Computed values

formula	space group	system	theory	remark	result	measured
D022 niobium trialuminide	-	+1% uniaxial strain along [110]	PBEsol	-	lattice constant a 3.841 Å; lattice constant c 8.555 Å; density 4.575 g/cm³; mean distance to the nearest neighbour 2.701 Å; shortest distance from Al to its first shell of neighbours 2.701 Å; longest distance from Al to its first shell of neighbours 2.874 Å	unstrained NbAl3 (DO22, I4/mmm): density = 4.5 g/cm³ (approximate); unstrained NbAl3 (I4/mmm): a = 3.845, c = 8.601 Å (diffraction)
β-tin	I41/amd	+4.5% biaxial strain in the (001) plane	PBEsol	-	lattice constant a 6.087 Å; lattice constant c 3.082 Å; density 6.904 g/cm³; mean distance to the nearest neighbour 3.082 Å; shortest distance from Sn to its first shell of neighbours 3.082 Å; longest distance from Sn to its first shell of neighbours 3.140 Å	unstrained Sn (white tin, I41/amd): density = 7.3 g/cm³ (293 K); unstrained Sn (β, I41/amd): a = 5.83 Å
CaCu5-type SrCu5	P6/mmm	-	PBEsol	-	lattice constant a 5.193 Å; lattice constant c 3.957 Å; density 7.284 g/cm³; mean distance to the nearest neighbour 2.568 Å	a = 5.261, c = 4.058 Å (diffraction)
orthorhombic W2CSi	Pmm2	-	r2SCAN	-	lattice constant a 2.838 Å; lattice constant b 3.007 Å; lattice constant c 6.128 Å; density 12.95 g/cm³; mean distance to the nearest neighbour 2.282 Å	-
CdInAlO4	R3m	-	PBEsol	-	lattice constant a 3.313 Å; lattice constant c 26.96 Å; density 6.185 g/cm³; mean distance to the nearest neighbour 1.995 Å	-
rhombohedral HgBaO2	R-3m	-	PBEsol	-	lattice constant a 4.114 Å; lattice constant c 19.27 Å; density 6.526 g/cm³; mean distance to the nearest neighbour 2.140 Å	a = 4.099, c = 19.355 Å (powder, diffraction)
cubic sodium	Im-3m	started as bcc	PBEsol	doubtful	lattice constant a 4.140 Å; mean distance to the nearest neighbour 3.586 Å; shortest distance from Na to another atom 3.586 Å	a = 4.282 Å (bcc, 293 K)
A15 CoV3	-	-	PBEsol	-	lattice constant a 4.590 Å; density 7.272 g/cm³; mean distance to the nearest neighbour 2.363 Å	a = 4.675 Å (cubic)
cubic mercury telluride	F-43m	at 4 GPa	r2SCAN	-	lattice constant a 6.402 Å; density 8.307 g/cm³; mean distance to the nearest neighbour 2.772 Å; shortest distance from Hg to its first shell of neighbours 2.772 Å; longest distance from Hg to its first shell of neighbours 2.772 Å; change in volume -7.800 %	HgTe (F-43m) at ambient pressure: density = 8.17 g/cm³; HgTe (cF8, F-43m) at ambient pressure: a = 6.45 Å
tetragonal ZrCo2Si2	I4/mmm	-	PBEsol	-	lattice constant a 3.705 Å; lattice constant c 9.584 Å; density 6.698 g/cm³; mean distance to the nearest neighbour 2.350 Å; shortest distance from Co to its first shell of neighbours 2.221 Å; longest distance from Co to its first shell of neighbours 2.221 Å	-
tetragonal MoWC	I-4m2	-	PBEsol	-	lattice constant a 4.270 Å; lattice constant c 7.983 Å; density 13.32 g/cm³; mean distance to the nearest neighbour 2.068 Å	-
β-sodium azide	-	at 6 GPa	r2SCAN	-	lattice constant a 3.330 Å; lattice constant c 15.21 Å; density 2.218 g/cm³; mean distance to the nearest neighbour 1.469 Å; shortest distance from Na to its first shell of neighbours 2.355 Å; longest distance from Na to its first shell of neighbours 2.355 Å	NaN3 (F5_1, trigonal, R-3m) at ambient pressure: a = 3.646, c = 15.214 Å; NaN3 (hexagonal, R-3m) at ambient pressure: density = 1.846 g/cm³ (293 K)
tetragonal ordered Mg0.75Zn0.25O	P4/mmm	-	PBEsol	-	lattice constant a 2.992 Å; lattice constant c 8.452 Å; density 4.439 g/cm³; mean distance to the nearest neighbour 2.104 Å; shortest distance from O to its first shell of neighbours 2.094 Å; longest distance from O to its first shell of neighbours 2.132 Å	-
wurtzite BeO	P63mc	-	PBEsol	-	lattice constant a 2.695 Å; lattice constant c 4.376 Å; density 3.018 g/cm³; mean distance to the nearest neighbour 1.645 Å; shortest distance from Be to its first shell of neighbours 1.645 Å; longest distance from Be to its first shell of neighbours 1.653 Å	a = 2.698, c = 4.38 Å (wurtzite, 298 K), density = 2.9 g/cm³ (discontinuous fibre)
rhombohedral ordered AlP0.75As0.25	R3m	-	PBEsol	-	lattice constant a 3.905 Å; lattice constant c 38.27 Å; density 2.718 g/cm³; mean distance to the nearest neighbour 2.378 Å	-
trigonal GaYN2	P3m1	-1% biaxial strain in the (0001) plane	PBEsol	-	lattice constant a 3.484 Å; lattice constant c 5.512 Å; density 5.348 g/cm³; mean distance to the nearest neighbour 2.016 Å; shortest distance from Y to its first shell of neighbours 2.151 Å; longest distance from Y to its first shell of neighbours 2.307 Å	-